Simulation summary

According to r²SCAN, HfNi3Si2 (No. 12) has a volume of 12.8 Å3/atom. According to r²SCAN, BaSeO3 (P21/m) has a volume of 17.5 Å3/atom. At the r²SCAN level, SrS3 (strontium trisulfide) (No. 41) shows a volume of 25.2 Å3/atom. At the HSE06+D3 level, Ag2HgSiSe4 (No. 82) shows a volume of 24.8 Å3/atom. At the r²SCAN level, Ag2Nb4O11 (No. 9) shows a volume of 12.2 Å3/atom. In the lab, it shows a volume of 12.12 Å³/atom (diffraction). According to r²SCAN, Hf4NiGa (P4/mcc) has a volume of 18.7 Å3/atom. At the r²SCAN level, Au2ZnGa2 (No. 164) shows a volume of 17.8 Å3/atom. According to r²SCAN+U+rVV10, SnVO4 (Cmmm) has a volume of 10.9 Å3/atom. At the r²SCAN level, BaMg2O3 (No. 12) shows a volume of 16.0 Å3/atom. According to r²SCAN+rVV10, cotunnite (lead chloride) (No. 62) has a volume of 25.8 Å3/atom. In experiments on it, the volume is 25.91 Å³/atom (diffraction). According to r²SCANh, Bi16Sc15AsO48 (No. 146) has a volume of 13.9 Å3/atom. At the r²SCAN level, Ba2TaN3 (No. 15) shows a volume of 20.3 Å3/atom. According to r²SCANh, ScO2 (scandium dioxide) (No. 12) has a volume of 10.5 Å3/atom. According to r²SCAN, Er2CuGe4O12 (P-1) has a volume of 13.0 Å3/atom. When Er2CuGe4O12 (P-1) is measured, the volume is 13.07 Å³/atom (diffraction). According to r²SCAN, Ca3Pd4As4 (Pmmm) has a volume of 20.1 Å3/atom. According to r²SCAN, Ag2GaTe3 (No. 9) has a volume of 30.8 Å3/atom. At the r²SCAN level, ZrAl3-type Pd3Tl (I4/mmm) shows a volume of 16.6 Å3/atom. At the r²SCAN0 level, Sr4HfO6 (No. 167) shows a volume of 15.5 Å3/atom. According to r²SCAN+U, BaMnO3 (Pm-3m) has a volume of 11.9 Å3/atom. In the lab, BaMnO3 (P63/mmc) shows a volume of 13.03 Å³/atom (diffraction). At the r²SCAN+rVV10 level, Na6Hf2O7 (P-1) shows a volume of 12.7 Å3/atom. At the r²SCAN+rVV10 level, MgGa2GeN4 (No. 121) shows a volume of 11.5 Å3/atom. According to r²SCAN, Fe8Ga (No. 139) has a volume of 11.9 Å3/atom. According to r²SCAN, Sc4C (No. 221) (no spin) has a volume of 20.2 Å3/atom. At the r²SCAN level, LiMg3Zn (No. 63) shows a volume of 18.7 Å3/atom. At the r²SCAN+rVV10 level, FeMoO4 (iron(II) molybdate) (No. 2) shows a volume of 13.1 Å3/atom. At the r²SCAN+rVV10 level, CdGaSbSe (R3m) shows a volume of 28.4 Å3/atom. At the r²SCAN level, DyFe2Al (No. 164) shows a volume of 16.7 Å3/atom. At the HSE06 level, rutile germanium dioxide shows a volume of 9.3 Å3/atom. As measured, it has a volume of 9.20 Å³/atom (diffraction). At the r²SCAN level, Nb10Ge7 (No. 162) shows a volume of 16.7 Å3/atom. According to r²SCAN, Mg15Hf48SnN16 (Fmm2) has a volume of 17.7 Å3/atom. According to r²SCAN, Ba2CoF6 (No. 64) has a volume of 15.1 Å3/atom. According to r²SCAN, Fe2Ga (No. 62) has a volume of 12.4 Å3/atom.